DFT results

1. hexagonal Zr6CrSb2 in P-62m, no. 189, uniaxial [1-100] strain of -0.5%: HISS mean atomic volume 21.3 Å³ per atom
2. TaMo3O8 in R-3: r2SCAN meta-GGA mean atomic volume 10.6 Å³ per atom
3. trigonal Ba2NiPtO6 in P3m1, no. 156: mBEEF mean atomic volume 14.6 Å³ per atom
4. rhombohedral MnRuIrGa in R3m, no. 160: r2SCAN meta-GGA mean atomic volume 13.5 Å³ per atom
5. cubic CuAl in Pm-3m, no. 221: EAM (force field) mean atomic volume 11.5 Å³ per atom [observed: CuAl (C2/m): volume 14.03 Å³/atom (diffraction)]
6. rhombohedral WTi2Si2C5 in R3m, no. 160, at 7.5 GPa: DFT (PBEsol) mean atomic volume 11.4 Å³ per atom
7. monoclinic Cs2KInF4 in Cm, no. 8: WC mean atomic volume 23.9 Å³ per atom
8. In3TiSn2O6 in C2/c: r2SCAN meta-GGA mean atomic volume 15.2 Å³ per atom